Computed values

formula; symmetry; case; theory; remark; total magnetic moment per atom [μB per atom]; experiment
Heusler TiCo2Sn; -; +3% biaxial strain in the (110) plane; DFT-PBEsol; -; 0.50; unstrained TiCo2Sn (Fm-3m): saturation moment per atom = 0.49 μB
tetragonal Ag2FeCuP2O8; P-4, no. 81; +3% uniaxial strain along [001]; DFT-r2SCAN; -; 0.36; -
tetragonal LaMnSiN; P4/nmm, no. 129; -1.2% uniaxial strain along [001]; DFT-r2SCAN; -; 0.52; -
hexagonal ZrMn6GaSn5; P-6m2, no. 187; on the lattice of ZrMn6GaPb5; optB88-vdW; -; 1.38; -
tetragonal HfCo2Al; P4/mmm, no. 123; -; AM05+SOC; -; 0.00; HfCo2Al (Heusler): saturation moment per atom = 0.205 μB
rhombohedral LaFeO3; -; +2% uniaxial strain along [11-20]; DFT (LDA); doubtful: the cells may differ in a second way, such as a distortion that only some of them made, so their differences needn't come from the stated change; 0.80; unstrained LaFeO3 (orthorhombic perovskite, Pnma): saturation moment per atom = 0.0088 μB (single crystal, in a saturating field, weak ferromagnetic moment of canted antiferromagnet)
Mg2MnCdSeTe3; Pm; -; r²SCANh; not the ground state; 0.62; -
tetragonal NiCo4; I4/mmm, no. 139; -; DFT-PBEsol; -; 1.42; -
monoclinic VZrS2Se2; C2/m, no. 12; -; BEEF-vdW; -; 0.18; -
monoclinic LaCrO4; C2/c, no. 15; -; DFT-r2SCAN; -; 0.17; -
cubic MoFe4Au; F-43m, no. 216; +2% biaxial strain in the (001) plane, other dimensions held; DFT-r2SCAN; doubtful; 1.41; -
rhombohedral TbAgS2; R-3m, no. 166; -; DFT-HSE06; -; 1.50; -
Fe4Sb5O13; P-1; -; DFT-r2SCAN; not the ground state; 0.86; -
orthorhombic Ti2Mo5Co; Pmmm, no. 47; +1% uniaxial strain along [100]; DFT-r2SCAN; -; 0.15; -
L12 FePd3; -; spins alternating (001) planes; DFT-PBEsol; -; 0.00; FePd3 (Cu3Au type (L1_2), Pm-3m): saturation moment per atom = 0.975 μB
TiV2NbO8; P2/m; at 5 GPa; DFT-PBEsol; -; 0.24; -